Crystal & Symmetry & Functional & Remark & Result & experiment \\
\hline
C$_6$H$_{18}$Cl$_4$P$_2$Si & P2$_1$/c, #14 & r²SCAN+rVV10 & - & formation energy relative to the convex hull 3 meV/atom; atomisation energy per atom 3.83 eV atom⁻¹; calculated density 1.59 g cm⁻³ & - \\
AlZn$_5$La$_6$ & Cmmm, #65 & r2SCAN meta-GGA & - & electric field gradient (EFG) V$_{zz}$ at aluminum nuclei -0.22 ×10²¹ V/m²; EFG asymmetry parameter η at the Al site 0.45; magnitude of the Al quadrupole coupling constant 0.779 MHz; highest NQR transition frequency for Al 0.225 MHz & - \\
Hg$_3$Rb$_6$F$_{14}$ & P3, #143 & r2SCAN meta-GGA & - & minimum mercury–fluorine bond distance d$_{min}$ 2.08 Å; minimum rubidium–fluorine bond distance d$_{min}$ 2.73 Å & - \\
In$_3$Au$_3$Sr & Pmmn, #59 & r2SCAN meta-GGA & - & E$_{form}$ -0.56 eV atom⁻¹ & - \\
TlKBr$_4$ & Pnna, #52 & r²SCAN+rVV10 & - & electric field gradient (EFG) V$_{zz}$ at potassium nuclei -0.30 ×10²¹ V/m²; EFG asymmetry parameter η at the K site 0.83; magnitude of the K quadrupole coupling constant 0.436 MHz; highest NQR transition frequency for K 0.241 MHz; electric field gradient (EFG) V$_{zz}$ at thallium nuclei -8.77 ×10²¹ V/m²; EFG asymmetry parameter η at the Tl site 0.55 & - \\
ordered AlSb$_{0.5}$P$_{0.5}$ & P$\bar{4}$m2, #115 & r²SCAN+rVV10 & - & 3p orbital population per Al atom (occupied states) 1.8; 5s orbital population per Sb atom (occupied states) 1.4; Sb 5s-band center vs. VBM (occupied states) -9.34 eV; 5p orbital population per Sb atom (occupied states) 3.7; Sb 5p-band center vs. VBM (occupied states) -2.43 eV; 3p orbital population per P atom (occupied states) 3.9 & - \\
RhTi$_3$Zr$_2$ & R$\bar{3}$m, #166 & r2SCAN meta-GGA & - & average net Bader charge per Zr atom 0.66 e; average net Bader charge per Ti atom 0.43 e; average net Bader charge per Rh atom -2.61 e & - \\
Bi$_2$NiFeTi$_2$ & I$\bar{4}$2d, #122 & r2SCAN meta-GGA & - & density-of-states mass of conduction electrons 2.1 m0; CB effective density of states at 300 K 7.5e+19 per cm³; energy offset of the next same-spin conduction band 0.00 eV; absolute energy difference between the majority- and minority-spin conduction band edges 0.02 eV; valence-band hole effective mass 1.5 m0; density of states effective mass of holes 3.6 m0 & - \\
Re$_3$Te$_4$Br & P$\bar{1}$, #2 & r²SCAN+rVV10 & - & E$_{form}$ -0.24 eV atom⁻¹ & - \\
MnP-type rhodium monogermanide & - & r2SCAN meta-GGA & metallic, and in good metals electrons carry most of the heat & electronic thermal conductivity from the Wiedemann–Franz law at 300 K 18 W/m·K; B/G 2.65; longitudinal sound velocity v$_L$ 5.13 km s⁻¹; shear wave velocity 2.57 km s⁻¹; v$_m$ 2.89 km s⁻¹; characteristic Debye temperature Θ 347 K; minimum lattice thermal conductivity 0.94 W/m·K & Debye temperature 303 K (orthorhombic MnP-type, ceramic, calorimetric, low-temperature specific heat fit below 6 K) \\
Sr$_3$Na$_3$Sb$_2$As & P$\bar{6}$2m, #189 & r²SCAN+rVV10 & - & electric field gradient (EFG) V$_{zz}$ at arsenic nuclei -2.14 ×10²¹ V/m²; EFG asymmetry parameter η at the As site 0.00; magnitude of the As quadrupole coupling constant 16.1 MHz; highest NQR transition frequency for As 8.04 MHz & - \\
CrRbP$_2$Se$_3$S$_4$ & C2, #5 & r²SCAN+rVV10 & - & hole effective mass along [010] 3.5 m0; hole effective mass at 3° from [101] 6.6 m0; hole effective mass at 20° from [10$\bar{1}$] 7.7 m0 & - \\
Sn$_3$PtS$_8$ & R$\bar{3}$m, #166 & r²SCAN + SOC & - & energy separation of the spin-split valence bands 0.00 meV; spin-splitting parameter α of the valence band 0.00 eV Å; CB spin splitting 0.00 meV; coefficient α of the linear-in-k spin splitting in the conduction band 0.00 eV Å & - \\
GaFeV & I4mm, #107 & r2SCAN meta-GGA & - & local magnetic moment on V -1.11 μB; local magnetic moment on Fe 2.08 μB & - \\
Ca$_3$C$_3$S & P1, #1 & r2SCAN meta-GGA & - & calculated direct band gap 1.61 eV & - \\
PdHfF6 & P-31c & r2SCAN meta-GGA & - & modulus of the Pd atomic spin moment with SO coupling 1.46 μB & - \\